Task: estimate the PET-OMAD-S (machine-learned potential) result for Sn4PbTe5 in I4/mmm.
Answer: cell volume per atom 31.5 A^3/atom

Q: What does PET-OMAD-S (machine-learned potential) give for V5CN4 in R-3m?
A: The cell volume per atom is 8.5 A^3/atom.

Task: estimate the GGA-PBE result for LiGaSTe in Pm (remark: doubtful: the cell's symmetry or starting geometry may have kept it from a lower structure).
Answer: cell volume per atom 25.8 A^3/atom

Task: estimate the vdW-DF result for ZrMgCSe in P3m1.
Answer: cell volume per atom 23.4 A^3/atom

Task: estimate the SevenNet-0 (machine-learned potential) result for Ag2KAsO4 in I-42m (uniaxially strained by +3% along [110]).
Answer: cell volume per atom 16.3 A^3/atom
When unstrained Ag2KAsO4 (I-42m) is measured, the volume is 15.42 Å³/atom (293 K, diffraction).

Q: What does r²SCAN give for SiO2 in Fd-3m (+1.2% uniaxial strain along [001])?
A: The cell volume per atom is 16.9 A^3/atom.
As measured, unstrained SiO2 (Fd-3m) has a volume of 15.04 Å³/atom (diffraction).

Task: estimate the GGA-PBE result for Ru2RhNi in P2/m (at 5 GPa).
Answer: cell volume per atom 13.1 A^3/atom

Task: estimate the MACE-MPA-0 (machine-learned potential) result for SnIn3Cu4 in Pmm2 (uniaxially strained by -2.4% along [001]).
Answer: cell volume per atom 18.3 A^3/atom